Simulation summary

| Compound | Space group | Case | Method | Result | measured |
|---|---|---|---|---|---|
| Li2Cl3 | C2/m | - | DD-r²SCANH | excess of the least direct gap over the band gap by DD-r2SCANH 0.19 eV | - |
| CoICl | Cc, #9 | - | r²SCAN+U+rVV10 | volume 31 Å³/atom | - |
| BaPtCl6 | R-3 | - | r²SCAN | volume 25 Å³/atom | - |
| tetragonal barium titanate | P4mm, #99 | - | PBE | volume 13 Å³/atom | volume 12.85 Å³/atom (diffraction) |
| Zr₅Ga₃ intermetallic | P6₃/mcm, #193 | - | r²SCAN | density 6.76 g/cm³; energy above competing phases 4 meV/atom; cohesive energy 5.20 eV/atom; states at Fermi level 0.63 per eV per atom | - |
| Pb2ZrSnO6 | R3m | - | HSE06 with spin-orbit coupling | calculated band gap 3.9 eV | - |
| NaLuHf2O6 | Pmc21 | - | r²SCAN+rVV10 | volume 12 Å³/atom | - |
| Sc3Mn2Si3 | Cmcm | - | r²SCAN | largest atomic moment 3.13 μB; magnetisation 0.00 T; size of the spin polarisation at Fermi level 0.0 %; lead of parallel spins over the best other order -59 meV per magnetic atom | - |
| BeB₂O₄ | Cc, #9 | - | r²SCAN | magnetic moment 0.0 μB/atom | - |
| Li₂Mg₇ intermetallic | P3̄1m, #162 | - | r²SCAN | magnetic moment 0.0 μB/atom | - |
| LiAlC | Pnma | - | r²SCAN | density 2.54 g/cm³; energy above competing phases -67 meV/atom; cohesive energy 4.49 eV/atom | - |
| hexagonal perovskite rubidium nickel chloride | - | - | r²SCAN+U | largest atomic moment 1.67 μB; magnetisation 0.00 T; lead of parallel spins over the best other order -5 meV per magnetic atom | ordered moment 1.5 μB (hexagonal, for Ni, 4.2 K) |
| BHF₂ | P3₁21, #152 | - | optB86b-vdW | lattice energy 32.3 kJ/mol | - |
| SiAsTe₃ | P2/m, #10 | - | HSE06 | calculated band gap 1.5 eV | - |
| barium strontium manganese oxide BaSr₂Mn₃O₉ | P4/mmm, #123 | - | r²SCAN+U | largest atomic moment 2.52 μB; magnetisation 0.00 T; lead of parallel spins over the best other order -37.1 meV per magnetic atom | - |
| sodium cobalt phosphate | P2₁, #4 | - | PBE | formation energy -1.8 eV/atom | - |
| Sc4AsP2 | R-3m | - | r²SCAN | magnetic moment 0.0 μB/atom | - |
| Ba4MnFe3O12 | Im-3 | - | PBE | formation energy -2.0 eV/atom | - |
| MnCrTi2O6 | P1 | - | r²SCAN+U | energy above competing phases 44 meV/atom | - |
| lithium copper hafnium selenide LiCu₃HfSe₄ | P4̄3m, #215 | - | PBE | density 5.75 g/cm³; energy above competing phases -2 meV/atom; cohesive energy 3.95 eV/atom | - |
| t-zirconia | - | - | r²SCAN+rVV10 | density 6.09 g/cm³; energy above competing phases 20 meV/atom; cohesive energy 7.67 eV/atom | density 6.1 g/cm³ (tetragonal); ZrO2 (phase not stated): cohesive energy 7.573 eV per atom (heats of formation) |
| mercury indium selenide | Fd3̄m, #227 | - | HSE06 | calculated band gap 0.4 eV | HgIn2Se4 (I-4): band gap 1.58 eV (experimental column of Table 2) |
| manganese arsenide Mn₃As₂ | Pmc2₁, #26 | transition: Néel | r²SCAN linear response, Monte Carlo | Néel temperature by linear response 784 K | - |
| LaSeI | R3̄m, #166 | - | HSE06 | calculated band gap 3.3 eV | - |